Ag₃Cu₃Sn₂ (Pmmm, No. 47) / PET-OMat-S (machine-learned potential) (remark: without LO-TO splitting) / highest phonon wavenumber at q = 0 (without LO–TO splitting): 158 cm⁻¹
Ir₇Al₃ (C2/m, No. 12) / MS-B86bl (remark: doubtful: it includes the strain energy of another functional's geometry) / formation enthalpy: -0.5 eV atom⁻¹
1T-TaTe2 (P-3m1) / r2SCAN+rVV10 / formation enthalpy: -0.4 eV atom⁻¹
BeSnZnSe₃ (P3m1, No. 156) / r2SCAN (remark: doubtful: it relaxed to a cell whose proportions differ from the given one's by over 8%) / V/N: 27 Å^3/atom
GaAl₄N₂P₃ (I-4m2, No. 119) / r2SCAN+D4 / theoretical smallest valence-to-conduction band gap at the same k-point: 0.226 eV
HfZrTaO₆ (Cmcm, No. 63) / PBEsol / formation enthalpy: -3.2 eV atom⁻¹
SnO₂ (Fd-3m, No. 227) / PBEsol / V/N: 15 Å^3/atom; vs experiment: SnO2 (P42/mnm): volume = 11.91 Å³/atom (diffraction)
zinc-blende CdS (F-43m), +2% uniaxial strain along [110] / mBJ / hole effective mass mh* harmonically averaged over directions: 0.568 mₑ; vs experiment: unstrained CdS (P63mc): hole mass = 0.8 m_e (density-of-states)
FeTi₂Si₂ (C2/m, No. 12), (001) in-plane biaxial strain of -3% / AM05 / DOS near EF (about ±0.2 eV): 0.521 states/eV per atom
Sn₂Pb₂SSe₃ (P3m1, No. 156) / MACE-MPA-0 (machine-learned potential) / lowest optical-branch frequency at the BZ center (negative for an imaginary mode): 23.79 cm⁻¹
Au₄Cu₄Ge (I4/mmm, No. 139) / r2SCAN+SOC / DOS near EF (about ±0.2 eV): 0.296 states/eV per atom
BaSrAgBi (F-43m, No. 216), (111) in-plane biaxial strain of -1% / LAK (remark: doubtful: the gap is so narrow that the bands may be crossed or inverted) / theoretical E_gap: 0.1 eV
BaSrScRuO6 (F-43m) / HSE06 (remark: not the ground state) / V/N: 13 Å^3/atom
SrHfS₃ (Cmcm, No. 63) / rSCAN / theoretical smallest valence-to-conduction band gap at the same k-point: 1.379 eV
Cs3RbOBr2 (Immm) / PBEsol / bulk elastic modulus: 13 GPa
Ti2MnIr2PdAl2 (P-4m2), +0.8% biaxial strain in the (001) plane / PBEsol / DOS near EF (about ±0.2 eV): 0.342 states/eV per atom / ⟨σ∥⟩ (tension positive): 1.715 GPa